Computed values

Ag2Al2TeSe3 [C2] / HSE / calculated smallest direct band-gap energy Eg,dir: 2.20 eV / calculated band gap with SOC: 2.11 eV
Gd2SiI2 [R-3m] / HSE / calculated smallest direct band-gap energy Eg,dir: 0.51 eV
CrOCl (chromium(III) oxychloride) [Pmmn] / r²SCAN+U+rVV10 / calculated smallest direct band-gap energy Eg,dir: 2.04 eV [expt.: band gap = 2.8 eV (bulk)]
NiSi8As8S7 [P1] / HSE / calculated smallest direct band-gap energy Eg,dir: 1.06 eV
YNbN2 [P63/mmc] / HSE / calculated smallest direct band-gap energy Eg,dir: 0.76 eV
GdI3 (gadolinium iodide) [C2/m] / HSE / calculated smallest direct band-gap energy Eg,dir: 3.51 eV
Ni2V4O9 [P-3c1] / HSE / calculated smallest direct band-gap energy Eg,dir: 1.46 eV
Ba2Hf3S8 [C2/m] / HSE / calculated smallest direct band-gap energy Eg,dir: 2.71 eV
CaSiF6 (calcium hexafluorosilicate) [Fm-3m] / HSE / calculated smallest direct band-gap energy Eg,dir: 9.72 eV
K2Ti4O9 (potassium tetratitanate) [C2/m] / HSE / calculated smallest direct band-gap energy Eg,dir: 4.98 eV / calculated density: 3.43 g/cm3 / E_compound − E_competing phases: -1 meV atom⁻¹ [expt.: band gap = 3.54 eV (optical absorption edge)]
CdI2-type hafnium disulfide / HSE / calculated smallest direct band-gap energy Eg,dir: 2.74 eV
Ga3AlN4 [Pm] / DFT-LDA / calculated smallest direct band-gap energy Eg,dir: 2.62 eV [expt.: Ga3AlN4 (alloy, P63mc): band gap = 3.95 eV (film, 106 nm, 300 K, spectroscopic ellipsometry)]